DFT results

orthorhombic TiOsSi (Ima2) by DFT (PBE) → mean atomic volume 14.4 A^3/atom
EuSnS2 (Pmc21) by r2SCAN+rVV10 → mean atomic volume 25.1 A^3/atom
hexagonal holmium oxide hydroxide (HoO(OH)) (P63mc) by r2SCAN+rVV10 → mean atomic volume 10.4 A^3/atom
SmZn5 (F-43m) by DFT (PBE) → mean atomic volume 18.2 A^3/atom [experimental value: SmZn5 (P6/mmm): volume = 17.68 Å³/atom (diffraction)]
rhombohedral Ca4In2Te5 (R-3m) by r2SCAN meta-GGA → mean atomic volume 32.6 A^3/atom
triclinic PI4Cl3 (P-1) by r2SCAN+D4 → mean atomic volume 38.8 A^3/atom
orthorhombic NaSeCN (Pnma) by DFT (PBE) → mean atomic volume 21.9 A^3/atom
rhombohedral MgNiCo3O8 (R-3m) by r2SCAN meta-GGA → mean atomic volume 10.1 A^3/atom
cubic ordered Cd0.5Zn0.5Cl2 (Fd-3m) by r2SCAN+rVV10 → mean atomic volume 27.4 A^3/atom
rhombohedral Ba2BiO3I (R-3) by r2SCAN+rVV10 → mean atomic volume 32.2 A^3/atom
tetragonal K3LaSb2 (I-42d) by r2SCAN meta-GGA → mean atomic volume 43.2 A^3/atom
hexagonal TiCuAl (P63/mmc) by r2SCAN meta-GGA → mean atomic volume 14.6 A^3/atom